formula; symmetry; case; method; calculated smallest direct gap [eV]; observed
LaSi2NbO8; I-4m2, No. 119; +0.8% equibiaxial strain in (100); PBE; 2.349; -
Sn3ZnO4; Pmm2, No. 25; +1% equibiaxial strain in (001); LDA; 1.761; -
K2PtI6; Fm-3m; -; PBEsol; 0.192; K2PtI6 (P4/mnc): optical gap = 1.36 eV (powder)
sodium hexafluorogallate; Fm-3m, No. 225; -; r²SCAN; 6.540; -